According to EAM (force field), Fe$_2$Pt$_3$Ni$_3$ (space group No. 99) (+0.75% biaxial strain in the (001) plane) has an atomic volume of 12.2 Å3/atom.
At the PBE+U level, NaNi5O6 (space group C2/m) shows a net magnetization of 0.75 μB/atom.
At the DFT-PBE level, Ti2Nb3ZrN6 (space group P3m1) (remark: doubtful: it includes the strain energy of another functional's geometry) shows a heat of formation of -1.54 eV/atom.
At the GFN1-xTB (tight binding) level, BN (space group P63/mmc) shows an atomic volume of 9.2 Å3/atom. Measurements on it find a volume of 9.04 Å³/atom (diffraction).
According to LAK, PbSrIr$_2$O$_6$ (space group No. 187) has an atomic volume of 14.0 Å3/atom.
According to DFT-PBEsol, Nb$_3$MoCrN$_5$ (space group No. 156) (at 9 GPa) has a density of electronic states g(E) within roughly 0.2 eV on either side of the Fermi level of 0.431 states/eV per atom.
According to DFT-PBEsol, ScInO$_3$ (space group No. 8) has an atomic volume of 12.6 Å3/atom.
At the DFT-PBEsol level, C40 titanium disilicide (space group No. 180) shows a crystallographic density D$_x$ of 4.152 g/cm3, an average nearest-neighbor distance ⟨d$_{NN}$⟩ of 2.562 Å, an a-axis length of 4.690 Å, a c-axis length of 6.554 Å and an average distance from the Ti site to its 10 nearest neighbors of 2.656 Å. In experiments on TiSi2 (C54, Fddd), the density is 4.02 g/cm³. In experiments on TiSi2 (P6422), a = 4.71, c = 6.53 Å (film, convergent-beam electron diffraction with pattern matching).
According to DFT-PBE, cadmium(II) fluoride (CdF$_2$) (space group No. 136) has an atomic volume of 16.1 Å3/atom. Measurements on CdF2 (Fm-3m) find a volume of 13.03 Å³/atom (diffraction).
According to PBEsol+U, HfZr$_2$TiS$_8$ (space group No. 111) has a m$_e$* of 0.28 m_e.
According to revPBE, B2 HfRu (space group No. 221) (-3% biaxial strain in the (110) plane) has a density of electronic states g(E) within roughly 0.2 eV on either side of the Fermi level of 0.230 states/eV per atom.
At the r2SCAN+D3(BJ) level, γ-trisilicon tetranitride (space group No. 227) (+0.8% biaxial strain in the (110) plane) (remark: doubtful) shows a hole eff. mass (directional harmonic avg.) of 0.748 m_e.
According to SevenNet-0 (machine-learned potential), Ag$_2$InSn (space group No. 156) (+1% biaxial strain in the (0001) plane) has an atomic volume of 22.9 Å3/atom.
According to DFT-PBEsol, K$_3$Rb$_3$Bi$_2$ (space group No. 187) has a heat of formation of -0.36 eV/atom.
According to DFT-PBEsol, ferroelectric orthorhombic zirconium oxide has a heat of formation of -3.55 eV/atom. Experiment gives ZrO2 (phase not stated) a formation enthalpy of -266 kcal/mol.
At the DFT-PBEsol level, lead zirconate titanate 50/50 (Pb$_2$ZrTiO$_6$) (space group No. 25) shows an atomic volume of 13.6 Å3/atom.